First-principles data

1. Ta2O5 (tantalum oxide) in Pmmn, -1.5% uniaxial deformation along [010]: PBE mean atomic volume 14.1 Å^3/atom; vs experiment: unstrained Ta2O5 (Pmmm): volume 12.73 Å³/atom (diffraction)
2. Cd6SSe2Te3 in Cm: PET-OMAD-S (machine-learned potential) E_f -0.46 eV per atom